Computed values

[rev-vdW-DF2] LuNi2B2C (lutetium nickel borocarbide) in I4/mmm: enthalpy of formation = -0.53 eV/atom
[GGA-PBEsol] Zr2Co in I4/mcm: enthalpy of formation = -0.28 eV/atom [lab value: formation enthalpy = -79.3 kJ/mol (by direct synthesis calorimetry)]
[GGA-PBE] β-gallia: enthalpy of formation = -1.81 eV/atom [lab value: formation enthalpy = -1080 kJ/mol (298 K)]
[HSE06+D3] Tl2BiP2S7 in C2/c (remark: D3 may have made this false): enthalpy of formation = -0.46 eV/atom
[PBE0] orthorhombic beryllium silicon nitride: enthalpy of formation = -1.31 eV/atom
[HSE06, corrected for spin-orbit coupling] Tl2CdSnSe4 in I-42m: enthalpy of formation = -0.49 eV/atom
[r2SCAN+rVV10, corrected for spin-orbit coupling] pyrite-type OsS2 in Pa-3: enthalpy of formation = -0.51 eV/atom [lab value: formation enthalpy = -146.9 kJ/mol (298 K)]
[BLYP] hexagonal niobium diboride: enthalpy of formation = -0.57 eV/atom [lab value: formation enthalpy = -60 kcal/mol (298 K)]
[r²SCAN] ZrIr in Pm-3m: enthalpy of formation = -0.86 eV/atom
[MS2] spinel ZnGa2O4 in Fd-3m: enthalpy of formation = -1.82 eV/atom
[LAK] YbVO4 (ytterbium vanadate) in I41/amd: enthalpy of formation = -3.13 eV/atom
[vdW-DF-cx] YNiSb in F-43m: enthalpy of formation = -0.94 eV/atom
[r2SCAN+rVV10, corrected for spin-orbit coupling] CdI2-type manganese diiodide: enthalpy of formation = -0.80 eV/atom [lab value: formation enthalpy = -242.8 kJ/mol (298 K)]
[HSE] B11 ZrAg in P4/nmm: enthalpy of formation = -0.12 eV/atom
[revPBE+D3] L21 Ni2ZrAl: enthalpy of formation = -0.64 eV/atom
[LAK] WOF4 in P-1: enthalpy of formation = -2.90 eV/atom [lab value: WOF4 (C2/m): formation enthalpy = -1414.5 kJ/mol, or -2.4434 eV/atom (298 K)]
[PBE+D3] KCu4AsS4 in P21: enthalpy of formation = -0.37 eV/atom
[OFR2] Ga2SnGeS6 in Fdd2: enthalpy of formation = -0.53 eV/atom
[PBE+D3] hexagonal cupric sulfide: enthalpy of formation = -0.19 eV/atom [lab value: formation enthalpy = -53 kJ/mol, or -0.275 eV/atom (hexagonal)]
[LDA] monoclinic gallium(II) telluride in C2/m: enthalpy of formation = -0.30 eV/atom [lab value: formation enthalpy = -0.40421 eV/atom (298 K, calorimetry)]
[vdW-DF3-opt2] bismite (bismuth trioxide): enthalpy of formation = -1.35 eV/atom [lab value: formation enthalpy = -1.2 eV/atom (298 K)]
[SCAN] C14 zirconium dialuminide: enthalpy of formation = -0.59 eV/atom [lab value: formation enthalpy = -168.9 kJ/mol (C14 Laves, MgZn2 type (hP12), 298 K, solution calorimetry in liquid Al)]
[LDA] β-germanium(IV) nitride: enthalpy of formation = -0.34 eV/atom [lab value: Ge3N4 (phase not stated): formation enthalpy = -65.3 kJ/mol, or -0.0967 eV/atom (298 K)]
[PBE+D3] NaBO2 (sodium metaborate) in R-3c: enthalpy of formation = -2.30 eV/atom [lab value: formation enthalpy = -977 kJ/mol (298 K)]